First-principles data

r2SCAN+rVV10 predicts that ScSbSe₃ [P2₁/m] has a G of 15 GPa and a modulus of elasticity in tension of 38 GPa.
r²SCAN gives CdS₂O₇ [P2₁/c] a G of 15 GPa and a modulus of elasticity in tension of 36 GPa.
r²SCAN predicts that La12Ni6Ag [Im-3] has a G of 12 GPa and a modulus of elasticity in tension of 32 GPa.
r2SCAN+rVV10 gives SrPd₂In intermetallic [P6₃/mmc] a G of 27 GPa and a modulus of elasticity in tension of 69 GPa.
r²SCAN gives CdZn4Se5 [I-4m2] a G of 26 GPa and a modulus of elasticity in tension of 68 GPa.
r²SCAN gives LaPdCu intermetallic [P6̄m2] a G of 16 GPa and a modulus of elasticity in tension of 44 GPa.
r²SCAN predicts that Mg₃₁WC₄₈ (magnesium tungsten carbide) [Cm] has a G of 69 GPa and a modulus of elasticity in tension of 174 GPa.
r2SCAN+rVV10 gives Rb₃NbTe₂Se₂ [Pnma] a G of 7 GPa and a modulus of elasticity in tension of 18 GPa.
r²SCAN predicts that TiCo₆P₄ (titanium cobalt phosphide) [P6̄m2] has a G of 106 GPa and a modulus of elasticity in tension of 276 GPa.
r²SCAN predicts that YPt₂Si₂ (yttrium platinum silicide) [P4/nmm] has a G of 42 GPa and a modulus of elasticity in tension of 117 GPa.
r²SCAN predicts that Ba₅V₅O₁₄ (barium vanadium oxide) [P3̄m1] has a G of 43 GPa and a modulus of elasticity in tension of 113 GPa.
r2SCAN+rVV10 predicts that ε-FeSi [P213] has a G of 138 GPa and a modulus of elasticity in tension of 337 GPa. In the lab, it shows a shear modulus of 116.5 GPa (ultrasonic interferometry with synchrotron X-rays) and a Young's modulus of 312 GPa (polycrystal, 273 K, flexural resonance).
r²SCAN predicts that CuSi₂Sb₃ [Cc] has a G of 36 GPa and a modulus of elasticity in tension of 90 GPa.
GGA-PBEsol predicts that Zr₄AlC₃ (zirconium aluminum carbide) [P6₃/mmc] has a G of 122 GPa and a modulus of elasticity in tension of 294 GPa.
r²SCAN gives Sr₃ZnNb₂O₉ (strontium zinc niobium oxide) [P3̄m1] a G of 67 GPa and a modulus of elasticity in tension of 175 GPa.
r²SCAN predicts that ScPd₅Te (scandium palladium telluride) [P4/mmm] has a G of 43 GPa and a modulus of elasticity in tension of 116 GPa.